First-principles data

crystal & symmetry & case & functional & remark & result & lab value \\
\hline
MgAg3 & Pm-3m & on the lattice of MgPd3 & PBEsol & - & stiffness matrix element C44 86.00 GPa; isotropic Poisson ratio (VRH) 0.367; speed of sound (longitudinal, polycrystalline) 5.083 km/s; aggregate shear-wave velocity VS 2.326 km/s; Debye characteristic temperature from elastic data 317.2 K & - \\
BiSbSe₂Te & R3m, rhombohedral & - & PBE+D3(BJ) & - & stiffness matrix element C44 31.32 GPa & - \\
Cd3SSeTe & P3m1 & - & PBEsol & doubtful & stiffness matrix element C44 12.38 GPa; isotropic Poisson ratio (VRH) 0.386; speed of sound (longitudinal, polycrystalline) 3.466 km/s; aggregate shear-wave velocity VS 1.494 km/s; Debye characteristic temperature from elastic data 163.7 K & - \\
MoSeTe & R3m & - & PET-OMat-S+D3(BJ) (machine-learned potential) & - & stiffness matrix element C44 18.56 GPa & - \\
NbRu₄MoC₆ & P-6m2, hexagonal & - & PET-OMat-S (machine-learned potential) & - & stiffness matrix element C44 97.67 GPa & - \\
InGa₅As₆ & R3, rhombohedral & - & GFN1-xTB (tight binding) & - & stiffness matrix element C44 21.07 GPa; isotropic Poisson ratio (VRH) 0.298; empirical-model Hv 4.123 GPa; speed of sound (longitudinal, polycrystalline) 4.262 km/s; aggregate shear-wave velocity VS 2.285 km/s; Debye characteristic temperature from elastic data 262.8 K & - \\
Cd₂SnGeO₆ & R3, rhombohedral & - & SevenNet-0 (machine-learned potential) & - & stiffness matrix element C44 25.49 GPa; isotropic Poisson ratio (VRH) 0.365; speed of sound (longitudinal, polycrystalline) 5.322 km/s; aggregate shear-wave velocity VS 2.457 km/s; Debye characteristic temperature from elastic data 353.1 K & - \\
IrRhAl₂ & P4/mmm, tetragonal & - & MACE-MPA-0 (machine-learned potential) & - & stiffness matrix element C44 125.4 GPa; isotropic Poisson ratio (VRH) 0.297; speed of sound (longitudinal, polycrystalline) 5.922 km/s; aggregate shear-wave velocity VS 3.182 km/s; Debye characteristic temperature from elastic data 443.4 K & - \\
Li₂PbAl & P4/mmm, tetragonal & - & PET-OMAD-S (machine-learned potential) & - & stiffness matrix element C44 31.13 GPa; isotropic Poisson ratio (VRH) 0.278; speed of sound (longitudinal, polycrystalline) 3.270 km/s; aggregate shear-wave velocity VS 1.815 km/s; Debye characteristic temperature from elastic data 227.9 K & - \\
YScN₂ & P-3m1, trigonal & - & PET-OMat-S (machine-learned potential) & - & stiffness matrix element C44 127.4 GPa; isotropic Poisson ratio (VRH) 0.199; speed of sound (longitudinal, polycrystalline) 8.171 km/s; aggregate shear-wave velocity VS 5.007 km/s; Debye characteristic temperature from elastic data 698.0 K & - \\
Mg₂Cu₅ & I4/mmm, tetragonal & - & PET-MAD-S 1.6 (machine-learned potential) & - & stiffness matrix element C44 72.23 GPa & - \\
Ta₃Mo₃C₄Si₂ & P-3m1, trigonal & - & SevenNet-l3i5 (machine-learned potential) & - & stiffness matrix element C44 102.5 GPa & - \\
Mg4Ta2Se9 & P-3c1 & - & MACE-MPA-0 (machine-learned potential) & - & stiffness matrix element C44 9.94 GPa; isotropic Poisson ratio (VRH) 0.361; speed of sound (longitudinal, polycrystalline) 3.599 km/s; aggregate shear-wave velocity VS 1.678 km/s; Debye characteristic temperature from elastic data 195.7 K & - \\
InN & - & - & PBE & - & stiffness matrix element C44 47.35 GPa; isotropic Poisson ratio (VRH) 0.311; empirical-model Hv 8.084 GPa; speed of sound (longitudinal, polycrystalline) 5.402 km/s; aggregate shear-wave velocity VS 2.827 km/s; Debye characteristic temperature from elastic data 373.9 K & Vickers hardness = 11.2 GPa, Debye temperature = 660 K (wurtzite, calorimetric, calorimetry); InN (P63mc): C44 = 55 GPa (film, grazing-incidence inelastic x-ray scattering) \\
CsCl-type RuHf & - & - & PBEsol & - & stiffness matrix element C44 85.85 GPa; isotropic Poisson ratio (VRH) 0.292; speed of sound (longitudinal, polycrystalline) 5.011 km/s; aggregate shear-wave velocity VS 2.717 km/s; Debye characteristic temperature from elastic data 354.2 K & - \\
ZrWTe8 & P422 & - & PET-MAD-S 1.6 (machine-learned potential) & - & stiffness matrix element C44 8.62 GPa; isotropic Poisson ratio (VRH) 0.230; speed of sound (longitudinal, polycrystalline) 2.777 km/s; aggregate shear-wave velocity VS 1.645 km/s; Debye characteristic temperature from elastic data 173.1 K & - \\
GaAlBi₂ & P-4m2, tetragonal & - & PET-OMAD-S (machine-learned potential) & - & stiffness matrix element C44 26.25 GPa; isotropic Poisson ratio (VRH) 0.296; speed of sound (longitudinal, polycrystalline) 3.172 km/s; aggregate shear-wave velocity VS 1.708 km/s; Debye characteristic temperature from elastic data 179.0 K & - \\
Cu & - & - & PBE & - & stiffness matrix element C44 79.14 GPa; isotropic Poisson ratio (VRH) 0.338; speed of sound (longitudinal, polycrystalline) 4.869 km/s; aggregate shear-wave velocity VS 2.409 km/s; Debye characteristic temperature from elastic data 352.0 K & C44 = 75.7 GPa (single crystal, 298 K), Poisson's ratio = 0.34 (fcc, 293 K), longitudinal speed of sound = 5.01 km/s (298 K), transverse speed of sound = 2.27 km/s (approximate), Debye temperature = 315 K (fcc, mean value) \\
CoPdNi₂ & R3m, rhombohedral & - & EAM (force field) & - & stiffness matrix element C44 53.61 GPa; isotropic Poisson ratio (VRH) 0.334; speed of sound (longitudinal, polycrystalline) 4.996 km/s; aggregate shear-wave velocity VS 2.493 km/s; Debye characteristic temperature from elastic data 362.2 K & - \\
Ga₅AlN₆ & R3, rhombohedral & - & PET-OMat-S (machine-learned potential) & - & stiffness matrix element C44 100.4 GPa; isotropic Poisson ratio (VRH) 0.226; empirical-model Hv 17.36 GPa; speed of sound (longitudinal, polycrystalline) 7.687 km/s; aggregate shear-wave velocity VS 4.571 km/s; Debye characteristic temperature from elastic data 666.4 K & - \\
BaHgS₂ & R-3m, rhombohedral & - & PBE & - & stiffness matrix element C44 -0.58 GPa & - \\
MgNi3O4 & R-3m & - & PET-OMat-S (machine-learned potential) & - & stiffness matrix element C44 97.74 GPa; isotropic Poisson ratio (VRH) 0.269; speed of sound (longitudinal, polycrystalline) 7.097 km/s; aggregate shear-wave velocity VS 3.987 km/s; Debye characteristic temperature from elastic data 624.2 K & - \\
Cd & I4/mmm, tetragonal & - & PBEsol & - & stiffness matrix element C44 30.09 GPa & - \\
rock-salt ScS & - & - & LDA & - & stiffness matrix element C44 36.63 GPa; isotropic Poisson ratio (VRH) 0.275; speed of sound (longitudinal, polycrystalline) 7.265 km/s; aggregate shear-wave velocity VS 4.045 km/s; Debye characteristic temperature from elastic data 525.0 K & - \\
In₄P₂AsSb & R3m, rhombohedral & - & PET-OMat-S (machine-learned potential) & - & stiffness matrix element C44 23.48 GPa; isotropic Poisson ratio (VRH) 0.275; empirical-model Hv 3.744 GPa; speed of sound (longitudinal, polycrystalline) 3.984 km/s; aggregate shear-wave velocity VS 2.220 km/s; Debye characteristic temperature from elastic data 237.9 K & - \\
HfGeO4 & I41md & - & MACE-MPA-0 (machine-learned potential) & - & stiffness matrix element C44 104.7 GPa; isotropic Poisson ratio (VRH) 0.286; speed of sound (longitudinal, polycrystalline) 6.304 km/s; aggregate shear-wave velocity VS 3.452 km/s; Debye characteristic temperature from elastic data 511.9 K & - \\
Pt & Fm-3m & - & PBEsol & - & stiffness matrix element C44 76.57 GPa & C44 = 73.4 GPa (single crystal, 300 K, inelastic X-ray scattering) \\
CdI2-type MgI₂ & - & - & SevenNet-0+D3(BJ) (machine-learned potential) & - & stiffness matrix element C44 3.92 GPa; isotropic Poisson ratio (VRH) 0.291 & - \\
Ga3ScO6 & R3 & - & MACE-MPA-0 (machine-learned potential) & - & stiffness matrix element C44 66.57 GPa; isotropic Poisson ratio (VRH) 0.319; speed of sound (longitudinal, polycrystalline) 7.113 km/s; aggregate shear-wave velocity VS 3.669 km/s; Debye characteristic temperature from elastic data 558.9 K & - \\
SrAl₂Ga₂ & P-3m1, trigonal & - & PET-MAD-S 1.6 (machine-learned potential) & - & stiffness matrix element C44 29.29 GPa; isotropic Poisson ratio (VRH) 0.315; speed of sound (longitudinal, polycrystalline) 4.243 km/s; aggregate shear-wave velocity VS 2.204 km/s; Debye characteristic temperature from elastic data 254.8 K & - \\
Pd & Fm-3m & - & PBE & - & stiffness matrix element C44 63.70 GPa & C44 = 71.7 GPa (single crystal) \\
Ga₂AlAsSb₂ & P3m1, trigonal & - & SevenNet-l3i5 (machine-learned potential) & - & stiffness matrix element C44 18.79 GPa; isotropic Poisson ratio (VRH) 0.295; empirical-model Hv 3.032 GPa; speed of sound (longitudinal, polycrystalline) 3.783 km/s; aggregate shear-wave velocity VS 2.041 km/s; Debye characteristic temperature from elastic data 223.8 K & - \\